Simulation summary

Calculations on NbTiPd2Cu2Al2 in P-4m2 with SCAN yield a calculated bandgap of 0.00 eV.
Calculations on Au2GaBS4 in I-4, #82 with r2SCAN+D4 yield an E_form of -0.36 eV per atom.
Calculations on YGaO3 in R3c, #161 with r2SCAN meta-GGA yield an E_form of -2.99 eV per atom.
With DFT-LDA, we obtain for BN in Fmm2, #42 (sheared by +6.75% between the [001] and [100] axes) (remark: without LO-TO splitting) a highest-frequency Γ mode without LO–TO splitting of 1415 cm^-1. Experimentally, unstrained BN (hexagonal, AA' stacking, P63/mmc) has a highest zone-centre phonon of 1367 cm⁻¹ (infrared spectroscopy).